Computed values

| Formula | Space group | Case | observed | Functional | Remark | Result |
|---|---|---|---|---|---|---|
| Hf2TiSe6 | P-3m1 | on the lattice of Hf2TiS6 | - | rVV10 | - | wavenumber of the lowest-lying optical phonon at the Brillouin zone centre (negative if imaginary) 31.80 cm-1 |
| rock-salt LaS | Fm-3m | - | - | HSEsol | - | average DOS within approximately ±0.4 eV of the Fermi level 0.434 states/eV per atom; Γ-point frequency of the computational cell's topmost phonon branch 274.8 cm-1 |
| Au₂YAs₂ | P-3m1 | - | - | HISS+SOC | - | average DOS within approximately ±0.2 eV of the Fermi level 0.228 states/eV per atom |
| LiIrTe2 | R-3m | - | - | r²SCAN | doubtful: two programs disagree under PBEsol | static dielectric constant 62.0 |
| RbCsMgBr2Cl2 | I4mm | - | - | BLYP | - | average ε_∞ 2.788; mean long-wavelength refractive index 1.670; extraordinary minus ordinary refractive index -0.002 |
| Nb₂LuYO₈ | I-4 | - | - | LAK | doubtful: it includes the strain energy of another functional's geometry | mixing energy relative to YNbO₄ and LuNbO₄ in the I41/a structure 1.220 meV per atom |
| WCaSr₂O₆ | C2/m | - | WCaSr2O6 (double perovskite, P21/c): band gap = 3.51 eV (powder, optical gap quoted from earlier work) | HSE | - | computed VBM–CBM gap 4.59 eV |
| Ti₃C₂Ga | P6₃/mmc | - | - | GGA-PBEsol | - | average DOS within approximately ±0.4 eV of the Fermi level 0.298 states/eV per atom; arithmetic mean of the Voigt and Reuss shear moduli 135.2 GPa; polycrystalline Young's modulus (Hill) 322.0 GPa; elastic stiffness constant C11 380.2 GPa; elastic stiffness constant C12 87.52 GPa; elastic stiffness constant C13 79.85 GPa |
| CaZrPd2 | P4/mmm | - | - | HSE12 | - | wavenumber of the lowest-lying optical phonon at the Brillouin zone centre (negative if imaginary) 89.50 cm-1 |
| IrLiRb₂Br₆ | P-3m1 | (11-20) plane strained biaxially by +2.4% | - | DFT-LDA | - | strain energy per atom 2.885 meV per atom; average in-plane normal stress (+ tensile, − compressive) 0.713 GPa |
| LaCoO3 | Imma | - | - | AM05 | - | average DOS within approximately ±0.2 eV of the Fermi level 0.633 states/eV per atom |
| SnCu₂O₂ | C2/c | - | - | HSE | doubtful: it includes the strain energy of another functional's geometry | heat of formation -0.80 eV/atom |
| ordered CdS₀.₅Se₀.₅ | I4₁/amd | (001) plane strained biaxially by -0.75% | - | HSE | - | computed lowest direct bandgap 1.530 eV; strain energy per atom 1.041 meV per atom; average in-plane normal stress (+ tensile, − compressive) -1.044 GPa |
| CoPtGe2Si2 | R-3m | on the lattice of CoNiGe2Si2 | - | r²SCAN | - | ρ_0λ along c 21.31 10⁻¹⁶ Ω m² |
| Al₂SrTe₄ | P4/nbm | (110) biaxial strain, ε_∥ = -3%, ε_⊥ = 0 | - | r²SCAN | - | wavenumber of the lowest-lying optical phonon at the Brillouin zone centre (negative if imaginary) 40.77 cm-1; average ε_∞ 6.756; mean long-wavelength refractive index 2.599 |
| Ru₂LaBaGe₂ | P4mm | - | - | GGA-PBEsol | - | wavenumber of the lowest-lying optical phonon at the Brillouin zone centre (negative if imaginary) 80.04 cm-1; phonon resistivity ρ_ph perpendicular to c at T = 300 K 87.41 μΩ-cm; ρ_c (phonon-limited, 300 K) 57.85 μΩ-cm; λ_ep 0.366; electron MFP at 300 K 3.253 nm |
| RbCsGeBr₂Cl₂ | I4mm | - | - | GGA-PBEsol | - | heat of formation -1.48 eV/atom |
| AlGaS₂Se | Cm | - | - | GGA-PBEsol | - | volume 22.4 A^3/atom |
| Ta₂NiS₆ | P4₂/mnm | - | - | r²SCAN | - | computed VBM–CBM gap 0.00 eV |
| Cu₃Ni | Pm-3m | keeping the PtCu₃ lattice | - | HSE | - | magnetization M 0.02 μ_B/atom |
| Li2Hg2PSb | R3m | on the lattice of Li2Cd2PSb | - | TM | doubtful: the cell isn't fully relaxed | average DOS within approximately ±0.2 eV of the Fermi level 0.071 states/eV per atom |
| Ga₄Ta₄Sc₃Hf | I4mm | -4.5% [100] uniaxial strain | - | HSE | doubtful | strain energy per atom 37.63 meV per atom |
| AlSc₂N₃ | Pmmn | - | - | GGA-PBEsol | - | S-wave velocity of the polycrystalline material 6.112 km s⁻¹; Debye temperature Θ_D from the average sound velocity 925.2 K |
| Ag2La3In | P4/mmm | - | - | SevenNet-0 (machine-learned potential) | - | elastic stiffness constant C44 10.40 GPa; ν (Hill average) 0.419; longitudinal wave speed c_L in a polycrystal 2.877 km s⁻¹; S-wave velocity of the polycrystalline material 1.076 km s⁻¹; Debye temperature Θ_D from the average sound velocity 118.0 K |